C4H18Ca2Cl4O8 (P21/c): theory against experiment

Volume
- calculated, r2SCAN+rVV10: 10.47 Å³/atom
- measured: 10.97 Å³/atom (293 K, diffraction)